{"formula": "ZrCuKS3", "sg": "Cmcm", "xc": "DFT (PBE)", "lattice parameter a [Å]": 3.764, "unit-cell parameter b [Å]": 14.32, "c [Å]": 9.821, "experimental value": "a = 3.73, b = 13.915, c = 9.754 Å (single crystal, 113 K, single-crystal X-ray diffraction, on the paper's own axes)"}
{"formula": "PbAu2BaO4 (010)", "sg": "C2/m", "case": "9.5 Å slab", "xc": "DFT (PBE)", "mean nearest-neighbour distance [Å]": 2.091, "vertical distance between the film's topmost and bottommost nuclei [Å]": 7.722, "minimum atomic pair distance r_min [Å]": 1.947}
{"formula": "n = 2 Ruddlesden–Popper Ti2Sr3O7", "case": "La_Sr (12-fold site), 1 in every 6 substituted", "xc": "DFT (PBE)", "remark": "doubtful: the moment doesn't fit the electron count, so bands are partly filled on this k-mesh", "net spin magnetic moment per cell [μ_B]": 0.697, "largest local spin magnetic moment μ_spin [μ_B]": 0.116}
{"formula": "Ga2Na2Se3", "sg": "C2/m", "case": "Cl_Se (site 1 of 2), 1 in every 12 substituted", "xc": "DFT (PBE)", "remark": "doubtful: the moment doesn't fit the electron count, so bands are partly filled on this k-mesh", "net spin magnetic moment per cell [μ_B]": 0.875, "largest local spin magnetic moment μ_spin [μ_B]": 0.145}